Computed values

According to HSE06 hybrid DFT, Nb6Pd3Au in Amm2 has a formation energy per atom of -0.3 eV atom⁻¹.
As measured, O1 Sn1 (P4/nmm) has a band gap of 0.7 eV. According to B1WC, O1 Sn1 in Cmce, orthorhombic has a computed E$_g$ of 2.2 eV.
Measurements on TiCo2Al (Fm-3m) find a formation enthalpy of -220 kJ/mol, or -0.57 eV/atom (powder, 298 K, high-temperature direct synthesis calorimetry). According to HSE06 hybrid DFT, TiCo2Al in P4/mmm has a formation energy per atom of -0.3 eV atom⁻¹.
According to MACE-MPA-0 (machine-learned potential), Cs2 I6 Th1 in Fm-3m, cubic has a Voigt–Reuss–Hill shear modulus of 3.21 GPa, an E$_{VRH}$ of 8.23 GPa, an elastic stiffness coefficient c$_{11}$ of 9.46 GPa, an elastic stiffness coefficient c$_{12}$ of 4.78 GPa, an elastic stiffness coefficient c$_{44}$ of 3.96 GPa and a ν$_H$ of 0.284.
According to HSE06 hybrid DFT, As1 Sc3 Te5 Y3 in Cm, monoclinic has a formation energy per atom of -1.5 eV atom⁻¹.
At the CAM-B3LYP level, C$_6$H$_5$NO$_3$ in P2$_1$/m, monoclinic (at p = 4 GPa) shows a computed E$_g$ of 6.4 eV.
According to SOGGA, Cd2 Cu1 In1 Se4 in Cm, monoclinic has a V/N of 26 Å³ per atom.
According to SevenNet-l3i5 (machine-learned potential), As1 Lu1 O4 in P4/nbm, tetragonal has a formation energy per atom of -2.3 eV atom⁻¹.
According to r2SCAN+SOC, Mg1 Pt4 Ti2 Zn1 in R-3m, rhombohedral has a formation energy per atom of -0.8 eV atom⁻¹.
At the r2SCAN meta-GGA level, Co1 Hf1 Ir1 Sc1 in F-43m, cubic ((110) in-plane biaxial strain of +2%, no out-of-plane cell relaxation) shows a computed E$_g$ of 0.0 eV.
According to r2SCAN-L, Co1 Mo1 Pt6 in P4/mmm, tetragonal (remark: not the ground state) has a magnetic moment per atom of 0.0 μ_B/atom.
According to PBEsol+SOC, LaPt4Ag in F-43m has a computed E$_g$ of 0.0 eV.
At the r2SCAN meta-GGA level, TiTe2 in Pa-3 shows a magnetic moment per atom of 0.7 μ_B/atom.
At the DFT (PBEsol) level, Cd1 Ga2 N2 O4 Zn3 in P1, triclinic shows a V/N of 12 Å³ per atom.
At the AM05 level, Fe3 Ni1 Pt2 in C2/m, monoclinic (at p = 9 GPa) shows a density of states within about 0.2 eV of the Fermi energy of 0.736 states/eV per atom, an electron spin polarization in an energy window around E$_F$ of -43.46 % and a maximum atom-resolved spin moment of 2.706 μB.
At the SevenNet-0+D3(BJ) (machine-learned potential) level, Cl4 H2 Si2 in P2$_1$/c, monoclinic (at p = 2 GPa) shows a lowest zone-centre optic mode frequency (negative when imaginary) of 32.79 cm-1.